| Compound | Symmetry | System | Theory | Remark | Result | measured |
|---|---|---|---|---|---|---|
| CaFeTaO5 | C2/c | - | PBE+U | - | largest on-site spin moment 4.210 μB | - |
| CoSbO3 | P4mm | +0.8% biaxial strain in the (001) plane | rev-vdW-DF2 | - | largest on-site spin moment 2.540 μB; strain energy 0.970 meV per atom; average in-plane stress (tensile positive) 1.718 GPa | - |
| Tl2MnGeTe4 | I-42m | +2.4% biaxial strain in the (001) plane | DFT-PBEsol | - | largest on-site spin moment 3.948 μB; strain energy 3.479 meV per atom; average in-plane stress (tensile positive) 0.893 GPa | - |
| L12 Co3Ti | Pm-3m | at 16 GPa | DFT-PBE | doubtful | largest on-site spin moment 0.007 μB | - |
| RhVCoO4 | Imma | - | DFT-r2SCAN | - | largest on-site spin moment 2.590 μB | - |
| SrEu2Au2 | R-3 | - | PBE+U | - | largest on-site spin moment 6.780 μB | - |
| TiVS4 | - | sheet | HSEsol | doubtful | largest on-site spin moment 1.341 μB | - |
| NiCdCl4 | - | 2D form | PBEsol+U | - | largest on-site spin moment 1.729 μB | - |
| lithium iron silicate | Amm2 | - | DFT-PBEsol | - | largest on-site spin moment 3.446 μB | - |
| Ga12NiEu4 | Im-3m | - | PBE+U | - | largest on-site spin moment 6.690 μB | - |
| BiCr2Ba5O10 | I4/mmm | - | PBE+U | - | largest on-site spin moment 2.610 μB | - |
| ZrNbNi2Ge2 | Pm | - | DFT-PBE | - | largest on-site spin moment 0.000 μB | - |
| Zr3Gd2Ge3 | Amm2 | - | PBE+U | - | largest on-site spin moment 6.980 μB | - |
| Na2Mn2AsSb | P4mm | - | DFT-PBE | - | largest on-site spin moment 3.379 μB | - |
| LaBi2FeO6 | R3 | at 15 GPa | DFT-PBEsol | - | largest on-site spin moment 3.880 μB | - |
| Gd10RuAl3 | P63/mmc | - | PBE+U | - | largest on-site spin moment 7.090 μB | - |
| SnCr2CaO6 | C2 | - | PBE+U | - | largest on-site spin moment 2.980 μB | - |
| Mn3NiCaO8 | R-3m | - | PBE+U | - | largest on-site spin moment 3.190 μB | - |
| β-iron(II) sulfate | - | +3% uniaxial strain along [001], other dimensions held | DFT-PBEsol | - | largest on-site spin moment 3.599 μB; strain energy 3.013 meV per atom; axial stress under uniaxial loading (tensile positive) 3.287 GPa | unstrained FeSO4 (CrVO4 type, Cmcm): ordered moment = 4.1 μB (for Fe) |
| MnCrCa3O6 | R-3c | - | DFT-r2SCAN | - | largest on-site spin moment 4.050 μB | - |
| FeBr2 | - | sheet | HSE03 | - | largest on-site spin moment 3.635 μB | - |
| BaMn2Sb2 | I4/mmm | on the lattice of BaMn2As2 | DFT-HSE06 | - | largest on-site spin moment 3.884 μB | unstrained BaMn2Sb2 (tetragonal ThCr2Si2-type, I4/mmm): ordered moment = 3.83 μB (single crystal, for Mn, 6 K, single-crystal neutron diffraction) |
| MnTlRbO4 | P1 | - | PBE+U | - | largest on-site spin moment 1.070 μB | - |
| Pb2ZrRuO6 | P4/mmm | - | DFT-PBEsol | doubtful | largest on-site spin moment 0.758 μB | - |